{"compound": "(0001)-oriented CaY2O surface", "space_group": "#166", "method": "r2SCAN", "E_surf [J/m^2]": 0.86}
{"compound": "Gd11Al20SbO48", "space_group": "F222", "method": "r2SCAN", "theoretical density [g cm⁻³]": 5.91, "decomposition energy ΔEd (compound minus competing phases) [meV atom⁻¹]": 17, "E_coh [eV per atom]": 6.61}
{"compound": "Th2GeI2", "space_group": "#166", "method": "r²SCAN+D4", "enthalpy of formation [eV per atom]": -1.22}
{"compound": "TlV4O8", "space_group": "#8", "method": "HSE06", "theoretical band gap [eV]": 1.64}
{"compound": "Ti4N5", "space_group": "#12", "system": "neutral N-site vacancy (V_N), N-rich chemical potentials", "method": "r2SCAN", "formation enthalpy [eV]": 2.40}
{"compound": "Ca2CuO2Cl2", "space_group": "I4/mmm", "experiment": "ordered moment 0.25 μB (for Cu, neutron diffraction)", "method": "r²SCAN+rVV10", "max. atomic moment [μ_B]": 0.50, "volume magnetization μ0M [T]": 0.00, "E(lowest non-FM order) − E(FM) [meV per magnetic atom]": -83}
{"compound": "CaMgAl", "space_group": "#74", "method": "r2SCAN", "volume [A^3/atom]": 24.2}
{"compound": "Hf4C3N", "space_group": "R-3m", "system": "dilute Cu solute", "method": "r2SCAN", "solution energy of Cu [eV]": 1.98, "dissolution energy of copper at saturation [eV]": 2.10, "change in supercell volume due to one Cu atom [Å^3]": 9.9, "heat of solution at saturation minus that from the element [eV]": 0.13}
{"compound": "Cu5Ge2", "space_group": "Cmcm", "system": "interstitial He", "method": "r2SCAN", "remark": "with one Cu atom pushed out of its site, with the framework broken", "He–host binding energy for a single guest atom [eV]": -1.86}
{"compound": "LiCaSb", "space_group": "Pnma", "method": "derived from HSE06, and from the study of doping limits (r²SCAN, against HSE06's band edges)", "separation of the n-type and p-type Fermi-level pinning energies [eV]": 2.64}
{"compound": "(105)-oriented Ca5Ni2Sb surface", "space_group": "#140", "system": "nonmagnetic calculation", "method": "r2SCAN", "E_surf [J/m^2]": 0.73}
{"compound": "BeGa2S4", "space_group": "I-42m", "system": "(102) surface", "method": "PBEsol", "E_surf [J/m^2]": 0.65}